Simulation summary

## Ba2ScHfO6 (No. 225)
r2SCAN results
average volume per atom: 14.6 Å³/atom

## ordered Sn0.2Ge0.8 (No. 160), +1.6% [0001] uniaxial strain
HSE06 results
average volume per atom: 25.6 Å³/atom

## KGaSbH (No. 160)
r2SCAN results
average volume per atom: 25.6 Å³/atom

## h-boron nitride, +0.75% [1-100] uniaxial strain
LDA results
average volume per atom: 8.8 Å³/atom
experiment: unstrained BN (P63/mmc): volume = 9.04 Å³/atom (diffraction)

## TiSSe (No. 186)
HSE06+D3(BJ) results
average volume per atom: 19.4 Å³/atom

## ordered BeSiP0.5Sb1.5 (No. 5)
MACE-MPA-0 (machine-learned potential) results
average volume per atom: 22.7 Å³/atom

## WTiSi2 (No. 11)
r²SCAN+SOC results
average volume per atom: 14.4 Å³/atom

## ordered Hf0.75Zr0.25Cl2 (No. 160)
BEEF-vdW results
average volume per atom: 22.3 Å³/atom

## GaAsO4 (gallium orthoarsenate) (No. 141)
MACE-MPA-0 (machine-learned potential) results
average volume per atom: 10.9 Å³/atom
experiment: GaAsO4 (P3121): volume = 13.63 Å³/atom (293 K, diffraction)

## CaLaNi2Si4 (No. 38), at 6 GPa
optB88-vdW results
average volume per atom: 16.9 Å³/atom

## InHI (Immm)
PBEsol results
average volume per atom: 28.7 Å³/atom

## PrNiC2 (No. 38)
PBEsol results
average volume per atom: 12.5 Å³/atom